DFT results

DFT (PBEsol) run on W3GeSi5 (Cm) finished: shortest Ge–neighbor distance in the first coordination shell = 2.628 Å, maximum first-shell bond length around germanium = 2.659 Å
DFT (PBEsol) run on HgTe (F-43m) finished: longitudinal acoustic velocity (polycrystalline average) = 2.771 km/s, transverse acoustic velocity v_T in polycrystalline form = 1.329 km/s, Θ_D (elastic) = 136.6 K [experiment: longitudinal speed of sound 2.76 km/s (298 K), Debye temperature 141 K (sphalerite)]
DFT-LDA run on ordered Hf0.25Zr0.75O2 (C222), ε_biax = -1.5% in the (100) plane finished: mean atomic volume = 13.7 Å³ per atom
r2SCAN meta-GGA run on nickel(II) metavanadate (NiV2O6) (P-1) finished: theoretical energy band gap = 1.41 eV
rigid-ion Morse (force field) run on TiSnBa2O6 (Fm-3m), ε_biax = -1% in the (001) plane finished: mean atomic volume = 13.3 Å³ per atom
r2SCAN meta-GGA run on Ca2YInSe5 (Cmc21) finished: hole effective mass (harmonic mean over directions) = 0.776 m0
DFT-LDA run on Sr3ZrHfTiO9 (Amm2), +1.5% biaxial strain in the (100) plane, other dimensions held finished: theoretical lowest direct band-gap energy E_dir = 2.814 eV
DFT (PBE) run on Si8C7Ge (Pm), uniaxial strain ∥ [001]: +1.5% finished: cell parameter a = 7.627 Å, lattice parameter b = 3.144 Å, cell parameter along the c axis = 7.783 Å, mass density = 3.398 g/cm3, mean nearest-neighbor separation = 1.928 Å, shortest C–neighbor distance in the first coordination shell = 1.873 Å
DFT (PBEsol) run on Hf2ZrSiO8 (P3m1), pressurized to 8 GPa finished: mean atomic volume = 24.4 Å³ per atom
SevenNet-l3i5 (machine-learned potential) run on TaLaMg2O6 (P4/mmm) finished: lowest ω_opt(Γ) (< 0 if imaginary) = -314.6 cm-1
DFT (PBEsol) run on PbGaAu2Li4 (R3m), ε_biax = -1% in the (10-10) plane finished: density of states within about 0.2 eV of the Fermi energy = 0.281 states/eV per atom
EAM (force field) run on CsCl-type CoFe finished: bulk elastic modulus = 188 GPa [experiment: bulk modulus 188 GPa (300 K)]
r2SCAN meta-GGA run on ordered MgS0.5Te0.5 (P3m1) finished: mass density = 3.114 g/cm3, mean nearest-neighbor separation = 2.556 Å, cell parameter a = 4.286 Å, cell parameter along the c axis = 13.96 Å, average distance from the Mg site to its 4 nearest neighbors = 2.630 Å
LAK run on TlCu2Se2 (I4/mmm) finished: density of states within about 0.2 eV of the Fermi energy = 0.464 states/eV per atom
PBE+D3(BJ) run on PbSiP2 (R3m) (remark: without LO-TO splitting) finished: highest-frequency Γ mode without LO–TO splitting = 536 cm-1
DFT-LDA run on hcp copper (remark: doubtful) finished: energy relative to the body-centred cubic (bcc) structure = -35.40 meV/atom